Simulation summary

Formula; Symmetry; System; Theory; Remark; Result; experimental value
CaCdGeSe3; P-6; -; r²SCAN; -; theoretical band gap 0.00 eV; -
TaCu; P-6m2; -; PET-OMat-S (machine-learned potential); -; lowest optical phonon at the zone centre (negative if imaginary) 111.0 cm⁻¹; -
Sn4S4Te3Se; -; sheet, +1% biaxial strain in its plane; GGA-PBEsol; -; theoretical band gap 0.00 eV; -
Tl3ClBr2; P-6m2; -; GGA-PBEsol; -; "hole mass (harmonic mean over directions) 0.328 m_e; shear modulus (Hill average) 5.87 GPa; Young's modulus (Hill average) 16.14 GPa; elastic constant C11 23.02 GPa; elastic constant C12 18.02 GPa"; -
titania (TiO2); P4_2/nmc; under 16 GPa; GGA-PBEsol; -; volume 8.9 Å³/atom; TiO2 (P42/mnm) at ambient pressure: volume 10.38 Å³/atom (diffraction)
H2ZrTeO6; R-3; under 4 GPa; GGA-PBE; doubtful; hole mass (harmonic mean over directions) 1.113 m_e; -
ilmenite-type silver bismuthate; -; biaxial ε_∥ = -0.8%, (0001) plane; RPBE; -; theoretical band gap 0.00 eV; unstrained AgBiO3 (R-3): band gap 0.87 eV (powder, UV-vis spectra)
Ge2AlTaO6; P4/mmm; -; MACE-MPA-0 (machine-learned potential); without LO-TO splitting; highest zone-center phonon 753 cm-1; -
GeSi2N4; Pm; +1.5% [100] uniaxial strain; GGA-PBEsol; -; volume 11.2 Å³/atom; -
Cu2ScAlO4; C2/m; -; MACE-MPA-0 (machine-learned potential); without LO-TO splitting; highest zone-center phonon 698 cm-1; -
hafnium germanate (HfGeO4); I-4m2; keeping the HfTiO4 lattice; GGA-PBE; -; bulk modulus 151 GPa; unstrained HfGeO4 (I41/a): bulk modulus 242 GPa
CuNi2O4; Fd-3m; -; LDA; -; "density of states within about 0.4 eV of the Fermi level 0.772 states/eV per atom; largest spin moment on one atom 0.000 μB"; -